{"formula": "trigonal Ga2NP", "sg": "P3m1, no. 156", "xc": "DFT-PBEsol", "K0 [GPa]": 111}
{"formula": "hexagonal TiNbAlC", "sg": "P-6m2, no. 187", "xc": "SevenNet-l3i5 (machine-learned potential)", "K0 [GPa]": 151, "expt.": "TiNbAlC (alloy, P63/mmc): bulk modulus = 183 GPa (synchrotron XRD in diamond anvil cell)"}
{"formula": "InScN2", "sg": "P-4m2", "xc": "DFT-PBEsol", "K0 [GPa]": 141}
{"formula": "zinc blende ZnTe", "xc": "DFT-PBEsol", "K0 [GPa]": 52, "expt.": "bulk modulus = 50.6 GPa (zinc blende (ZnTe-I), powder, high-pressure XRD)"}
{"formula": "C15 CaAl2", "xc": "DFT-PBEsol", "K0 [GPa]": 60, "expt.": "bulk modulus = 47 GPa"}
{"formula": "orthorhombic TiPt2", "sg": "Cmmm, no. 65", "xc": "DFT-PBEsol", "K0 [GPa]": 244}
{"formula": "AuIn2", "sg": "Fm-3m", "case": "at 3 GPa", "xc": "DFT-PBEsol", "K0 [GPa]": 88}
{"formula": "tetragonal ordered Ta0.75Nb0.25C", "sg": "I4/mmm, no. 139", "xc": "DFT-r2SCAN", "K0 [GPa]": 333}
{"formula": "tetragonal HfTaC2", "sg": "P4/mmm, no. 123", "case": "1/1 SL", "xc": "DFT-r2SCAN", "K0 [GPa]": 292}
{"formula": "hexagonal TaVN2", "sg": "P-6m2, no. 187", "xc": "PET-OMat-S (machine-learned potential)", "K0 [GPa]": 321}
{"formula": "Al", "sg": "Fm-3m", "case": "at 2.5 GPa", "xc": "DFT-PBEsol", "K0 [GPa]": 94, "expt.": "Al (Fm-3m) at ambient pressure: bulk modulus = 75 GPa (adiabatic)"}
{"formula": "trigonal Pd2CuSb", "sg": "P3m1, no. 156", "xc": "DFT-PBEsol", "K0 [GPa]": 126}
{"formula": "orthorhombic Ru3OsAl8", "sg": "Immm, no. 71", "xc": "PET-OMAD-S (machine-learned potential)", "K0 [GPa]": 171}
{"formula": "WNb3", "sg": "P4/mmm", "xc": "DFT-PBEsol", "K0 [GPa]": 212}
{"formula": "alpha-MoB2", "sg": "P6/mmm, no. 191", "xc": "DFT-PBEsol", "K0 [GPa]": 321, "expt.": "bulk modulus = 317 GPa (powder, synchrotron XRD in a diamond anvil cell to 32.1 GPa)"}
{"formula": "face-centered cubic Pb", "xc": "DFT-PBEsol", "K0 [GPa]": 48, "expt.": "bulk modulus = 43 GPa (298 K, isothermal)"}
{"formula": "HfVNb2N4", "sg": "P-6m2", "xc": "DFT-PBEsol", "K0 [GPa]": 318}
{"formula": "tetragonal YGaN2", "sg": "P-4m2, no. 115", "xc": "PET-OMat-S+D3(BJ) (machine-learned potential)", "K0 [GPa]": 131}
{"formula": "Ti2MoCN2", "sg": "I4mm", "xc": "DFT-PBEsol", "K0 [GPa]": 304}
{"formula": "rock-salt SnAs", "sg": "Fm-3m", "xc": "DFT-PBE", "K0 [GPa]": 65}
{"formula": "rock-salt BaS", "sg": "Fm-3m", "case": "at 1 GPa", "xc": "DFT-PBEsol", "K0 [GPa]": 51, "expt.": "BaS (Fm-3m) at ambient pressure: bulk modulus = 55.6 GPa"}
{"formula": "cubic ZrPtGe", "sg": "F-43m, no. 216", "case": "-3% [110] uniaxial strain", "xc": "DFT-PBEsol", "K0 [GPa]": 166}
{"formula": "CsO3Br", "sg": "R3m", "xc": "DFT-PBEsol", "K0 [GPa]": 18}
{"formula": "rock salt KBr", "sg": "Fm-3m, no. 225", "xc": "DFT-PBEsol", "K0 [GPa]": 16, "expt.": "bulk modulus = 15.5 GPa (298 K, adiabatic)"}
{"formula": "NiCuAl", "sg": "I4mm", "xc": "PET-OMat-S (machine-learned potential)", "K0 [GPa]": 149}
{"formula": "rhombohedral ordered Ta0.4Nb0.6", "sg": "R-3m, no. 166", "xc": "DFT-r2SCAN", "K0 [GPa]": 187}
{"formula": "orthorhombic HInO2", "sg": "Pmn21, no. 31", "xc": "PET-OMAD-S (machine-learned potential)", "K0 [GPa]": 130}
{"formula": "tetragonal HfGeS", "sg": "P4/nmm, no. 129", "xc": "DFT-PBEsol", "K0 [GPa]": 140}
{"formula": "cubic ordered AlSb0.75As0.25", "sg": "P-43m, no. 215", "xc": "DFT-PBEsol", "K0 [GPa]": 58}
{"formula": "ZrTiNb2N4", "sg": "I-4m2", "xc": "DFT-PBEsol", "K0 [GPa]": 307}
{"formula": "cubic Na4Cl3F", "sg": "Pm-3m, no. 221", "xc": "DFT-PBEsol", "K0 [GPa]": 28}
{"formula": "trigonal InGaAlP3", "sg": "P3m1, no. 156", "xc": "r2SCAN+D3(BJ)", "K0 [GPa]": 84}